DFT results

We ran PET-OMat-S (machine-learned potential) on Cu2MnSnSe2S2 (space group P-421m) (2 + 2 superlattice) and found that its shear modulus (Hill average) is 21.46 GPa, its Young's modulus (Hill average) is 57.42 GPa, its Poisson's ratio (Hill average) is 0.338, its longitudinal speed of sound in a polycrystal is 4.244 km/s, its transverse speed of sound in a polycrystal is 2.099 km/s and its elastic Debye temperature is 249.3 K. When CsCuS2 (space group Cmcm, orthorhombic) is calculated with r2SCAN meta-GGA, the mean electron mass is 0.92 m_e. We ran DFT (PBE) on CGeSi2 (space group Pmn21, orthorhombic) and found that its volume is 15.8 Å³/atom. When a sheet of SiTe2 (two layers, parallel, Te over a deeper Te) is calculated with DFT-LDA, the work function is 4.90 eV. When a 2D slab of GaInSeTe (bilayer, parallel stacking, Se above a hollow site) is calculated with r2SCAN+D3(BJ), the calculated smallest direct gap is 0.550 eV. We ran r2SCAN+D3(BJ) on a 2D slab of GaInS2 (2L, parallel orientation, S eclipsing S) (remark: doubtful) and found that its ionization energy is 6.71 eV. When MoNbS2Se2 (space group Cm, monoclinic) (superlattice period 1 + 1) is calculated with GFN1-xTB (tight binding), the density of states within about 0.4 eV of the Fermi level is 0.577 states/eV per atom, the shear modulus (Hill average) is 36.35 GPa, the Young's modulus (Hill average) is 91.77 GPa, the highest zone-centre vibration of the computed cell is 352.6 cm⁻¹ and the Poisson's ratio (Hill average) is 0.262. We ran r2SCAN meta-GGA on In3PAsSb (space group Imm2) and found that its lattice constant a is 4.381 Å, its lattice constant b is 4.381 Å, its lattice constant c is 18.53 Å, its density is 5.342 g/cm³, its mean distance to the nearest neighbour is 2.651 Å and its mean distance from In to its 4 nearest neighbours is 2.682 Å. We ran PET-OMAD-S (machine-learned potential) on Nb6GaSb (space group Pm-3) (1 + 1 superlattice) and found that its volume is 17.4 Å³/atom. We ran DFT (PBE) on MoWO6 (space group P21/m) (2 + 2 superlattice) and found that its shear modulus (Hill average) is 72.01 GPa and its Young's modulus (Hill average) is 176.2 GPa. We ran WC on rock-salt HfN (space group Fm-3m) and found that its density of states within about 0.4 eV of the Fermi level is 0.297 states/eV per atom. We ran r2SCAN meta-GGA on IrRe3 (space group I4/mmm, tetragonal) and found that its energy of formation is -0.09 eV/atom. We ran r2SCAN meta-GGA on GeHfSiTi (space group Pm, monoclinic) and found that its density of states within about 0.4 eV of the Fermi level is 0.329 states/eV per atom. We ran PBE+D3(BJ) on a 2D slab of Bi2Se2Te (bilayer, 0° twist, Se atop Te) and found that its ionization energy is 5.49 eV. We ran revPBE+D3(BJ) on a 2D slab of InS (bilayer, 180° twist, S on top of S) and found that its electron affinity is 4.53 eV. When rock-salt ClNa (space group Fm-3m, cubic) is calculated with DFT (PBEsol), the volume is 21.9 Å³/atom. Experimentally, it has a volume of 22.42 Å³/atom (295 K, diffraction). We ran DFT (PBEsol) on Bi4O4STe (space group P4/mmm, tetragonal) (superlattice period 1 + 1) and found that its calculated band gap is 0.00 eV. We ran DFT (PBE) on NaLiTa2O6 (space group R3) and found that its hole mass (harmonic mean over directions) is 2.425 m_e. We ran DFT (PBEsol) on LiSScSe (space group P3m1, trigonal) (superlattice period 2 + 2) and found that its hole mass (harmonic mean over directions) is 0.675 m_e. When TaNbO4F2 (space group P4/mmm) (1 + 1 superlattice) is calculated with DFT (PBE) (remark: doubtful), the mean electron mass is 0.53 m_e. When GeMgNa2O4 (space group C2/m, monoclinic) is calculated with DFT (PBEsol), the energy of formation is -2.03 eV/atom. When MoN2Zr (space group P-6m2, hexagonal) is calculated with DFT (PBEsol) (remark: doubtful: it includes the strain energy of another functional's geometry), the energy of formation is -1.26 eV/atom. We ran r2SCAN meta-GGA on GaInSe2 (space group Pmn21, orthorhombic) (remark: doubtful: it includes the strain energy of another functional's geometry) and found that its energy of formation is -0.58 eV/atom. We ran SCAN on CdHgS2Se2Zn2 (space group P3m1, trigonal) (superlattice period 1 + 1) and found that its mean electron mass is 0.10 m_e.